First-principles data

| formula | space group | case | measured | method | computed bandgap energy [eV] |
|---|---|---|---|---|---|
| SiC | P-6m2 | external pressure of 3 GPa | SiC (4H, P63mc) at ambient pressure: band gap 3.26 eV (indirect) | r2SCAN0 | 3.08 |
| NaLuRuH6 | F-43m | - | - | HSEsol+SOC | 3.89 |
| ZnAu2Al | P6_3/mmc | in the MgAu2Al lattice | - | HSE06 hybrid DFT | 0.00 |
| LiZrRuBi | F-43m | - | - | MN12-SX | 1.23 |
| cristobalite-type BAsO4 | - | biaxially strained by -1.2% in the (110) plane | - | GW (G₀W₀@r2SCAN) | 8.00 |
| SrC2-II | C2/c | - | - | HSE06 hybrid DFT | 3.49 |
| Co4Pd3Pt | I4/mmm | - | - | DFT (PBEsol) | 0.00 |
| Sr4Te3 | R-3m | uniaxial [11-20] strain of +2%, laterally clamped | - | HSE06 hybrid DFT | 0.00 |
| CaPdCl5 | C2/c | - | - | HSE06 hybrid DFT | 0.00 |
| AlSb | F-43m | - | band gap 1.6 eV | MS-PBEl | 1.51 |
| Zn2SiGeSe6 | R3 | uniaxially strained by +1.5% along [0001] | - | r2SCAN+D3(BJ) | 0.59 |
| H6O2ICl | R3m | - | - | HSE12s | 5.67 |
| Ga3PAsSb | C2221 | - | - | PBE0+SOC | 1.81 |
| In2Al5P3As4 | R3m | - | - | HSE06 hybrid DFT | 1.98 |
| Ba2TeH2 | P-3m1 | external pressure of 8 GPa | - | HSE06 hybrid DFT | 2.10 |
| MgCu2SiSe4 | I-42m | - | - | DFT-LDA | 0.72 |